DFT results

compound & space group & functional & theoretical electronic band gap [eV] & lab value \\
\hline
CaTiSe3 & P63/mmc & HSE06 & 0.0 & - \\
MgSiF$_{6}$ & R-3, No. 148 & HSE06 & 10.4 & - \\
RhIrGaAl & P4mm, No. 99 & r²SCAN & 0.0 & - \\
SrNiAl$_{4}$ & Pmma, No. 51 & r²SCAN & 0.0 & - \\
RbK₃(TeO₃)₂ & P321 & HSE06 & 4.6 & - \\
RbScTiBr$_{6}$ & C2/c, No. 15 & HSE06 & 2.2 & - \\
SrCu3Ti4O12 & Im-3 & HSE06 & 3.2 & - \\
sumanene (C$_{21}$H$_{12}$) & - & HSE06 & 3.6 & - \\
La7Co2Bi3 & Cmmm & r²SCAN+rVV10 & 0.0 & - \\
Ag$_{2}$HgRhF$_{8}$ & P2/m, No. 10 & r²SCAN & 0.0 & - \\
C$_{6}$H$_{24}$B$_{2}$CrN$_{2}$ & C2/c, No. 15 & HSE06 & 4.5 & - \\
KHgPdF$_{6}$ & C2, No. 5 & r²SCAN & 1.3 & - \\
Tl2PuCl6 & C2/m & r²SCAN+U & 1.6 & - \\
Fr$_{2}$ZrI$_{6}$ & Fm-3m, No. 225 & r²SCAN+rVV10 & 2.0 & - \\
RbNaCd$_{2}$Br$_{6}$ & R3, No. 146 & HSE06 & 2.8 & - \\
Bi$_{2}$Te$_{2}$S & R3m, No. 160 & HSE06 & 1.2 & Bi2Te2S (R-3m): band gap 0.22 eV (polycrystal, from the Seebeck coefficient against temperature) \\
Tl$_{2}$Cu$_{2}$CrSe$_{4}$ & C2/m, No. 12 & HSE06 & 0.0 & - \\
Nb$_{4}$Co$_{2}$In$_{5}$ & P2/m, No. 10 & r²SCAN & 0.0 & - \\
KCuUS$_{4}$ & P-1, No. 2 & HSE06 & 1.5 & - \\
BaGd$_{2}$Se$_{4}$ & Pnma, No. 62 & HSE06 & 2.1 & - \\
CoMn$_{2}$Ti$_{2}$S$_{8}$ & C2/m, No. 12 & HSE06 & 0.0 & - \\
Ti$_{5}$SnSb$_{2}$ & I4/mcm, No. 140 & r²SCAN & 0.0 & - \\
RbHgIF2 & P21/m & HSE06 & 3.3 & - \\
Na$_{2}$AgMnCl$_{6}$ & P1, No. 1 & HSE06 & 0.0 & - \\